Computed values

r²SCAN gives a neutral vacant indium site (Va_In) (site 5 of 5) in orthorhombic As1 Ga1 In5 P5 (space group Pmm2, orthorhombic) (24 atoms per supercell) a theoretical maximum gap around the Fermi energy of 0.517 eV and a theoretical HOMO-LUMO gap of 0.000 eV. B3LYP predicts that monoclinic Ge2 Hf1 O8 Ti1 (space group P2, monoclinic) has a theoretical maximum gap around the Fermi energy of 4.592 eV and a theoretical HOMO-LUMO gap of 4.592 eV. r²SCAN predicts that tetragonal Ca1 Ga1 Sc1 (space group P4/nmm, tetragonal) (remark: doubtful: the average over energy may be far from the value at the Fermi level itself, and can even change the other way) has a density of states within about 0.4 eV of the Fermi energy of 0.543 states/eV per atom. PBEsol+SOC gives trigonal Co3 Ni1 Rh2 (space group P3m1, trigonal) a magnetic moment per atom of 1.0 μ_B/atom. HSE predicts that orthorhombic Ag2 Ba5 Sn1 (space group Fmmm, orthorhombic) has a density of states within about 0.4 eV of the Fermi energy of 0.751 states/eV per atom. Experiment gives undoped NiMoO4 (P2/c) a band gap of 1.7 eV (polycrystal, 295 K, optical reflectance edge). r²SCAN predicts that cobalt incorporated on the nickel sublattice (Co_Ni) in wolframite-type nickel(II) molybdate (space group P2/c, monoclinic) (sublattice concentration 1/4) (remark: not the ground state) has a theoretical maximum gap around the Fermi energy of 0.822 eV and a theoretical HOMO-LUMO gap of 0.822 eV. PBEsol+SOC predicts that monoclinic Cl1 H4 I1 O2 V1 (space group Cm, monoclinic) (remark: not the ground state) has a theoretical band gap of 0.7 eV. r2SCAN+rVV10+SOC gives the hexagonal Bi1 Cu1 Sr1 (11-20) surface (space group P-6m2, hexagonal) (13.6 Å thick) (remark: doubtful: it includes the strain energy of another functional's geometry) a surface formation energy of 0.9 J/m^2. GGA-PBEsol predicts that titanium incorporated on the germanium sublattice (Ti_Ge) in inverse Heusler Fe2CoGe (sublattice concentration 1/8) (remark: doubtful) has a net spin magnetic moment per cell of 39.54 μ_B. r2SCAN+D4 gives Ag4Al (space group I4/m) a theoretical band gap of 0.0 eV. HSE gives sulfur incorporated on the nitrogen sublattice (S_N) (site 1 of 6) in monoclinic Al3 In5 N8 (space group Pm, monoclinic) (sublattice concentration 1/16) a substitution energy of 1.2 eV. HSE gives a slab model of the (100) surface of Al4 Co1 Cu2 (~12 Å thick, indexed on the ordered crystal's axes, outermost Al replaced by Mg) a theoretical band gap of 0.0 eV. rVV10 predicts that iron incorporated on the platinum sublattice (Fe_Pt) (next to 6 Se) in trigonal Pt2 S3 Se5 Sn2 (space group P3m1, trigonal) (sublattice concentration 1/6) has a unit-cell edge length a of 3.787 Å, a lattice parameter c of 22.08 Å, an average distance from the dopant site to its 6 nearest neighbors of 2.465 Å and a relative variation of the volume per atom of -1.001 %. r²SCAN predicts that orthorhombic Ba3 Bi2 Li1 Na2 Sb1 (space group Amm2, orthorhombic) has a K_0 of 27 GPa. DFT-LDA gives tellurium incorporated on the antimony sublattice (Te_Sb) (site 4 of 4) in monoclinic Cd1 In4 S1 Sb4 (space group Cm, monoclinic) (sublattice concentration 1/12) (remark: doubtful: it includes the strain energy of another functional's geometry) a substitution energy of 0.0 eV. r²SCAN gives monoclinic Au1 Ca1 Sc1 Te3 (space group P21/m, monoclinic) (remark: doubtful: it includes the strain energy of another functional's geometry) a formation energy per atom of -1.2 eV/atom. GGA-PBEsol gives the (11-20) surface of CsSrBiBr6 (space group P312) (15.3 Å film) an E_vac − E_VBM of 6.7 eV. GGA-PBEsol gives orthorhombic N1 Si1 Zr3 (space group Cmcm, orthorhombic) a Debye temperature from elastic constants of 517.3 K. HSE gives hexagonal Lu1 O6 Sc1 Y2 (space group P-6m2, hexagonal) a theoretical band gap of 4.9 eV. PET-OMAD-S (machine-learned potential) gives orthorhombic Au1 Ba2 Se1 (space group Cmcm, orthorhombic) a formation energy per atom of -1.3 eV/atom. r²SCAN gives cubic Ba4 Bi3 Fe1 O12 (space group Im-3m, cubic) (remark: doubtful) a density of states within about 0.4 eV of the Fermi energy of 0.106 states/eV per atom and a spin polarization ratio near the Fermi energy of -24.69 %. GGA-PBEsol predicts that orthorhombic As3 Co4 Mg2 P1 (space group Amm2, orthorhombic) has a formation energy per atom of -0.4 eV/atom. HSE gives weberite-type Ag2Te2O7 (remark: doubtful) a theoretical band gap of 0.6 eV. r²SCAN predicts that oxygen incorporated on the nitrogen sublattice (O_N) in orthorhombic C1 Hf2 N1 Zr2 (space group Cmmm, orthorhombic) (sublattice concentration 1/4) has a unit-cell edge length a of 7.589 Å, a unit-cell parameter b of 7.699 Å, a lattice parameter c of 3.325 Å, an average distance from the dopant site to its 6 nearest neighbors of 2.285 Å and a relative variation of the volume per atom of -0.167 %.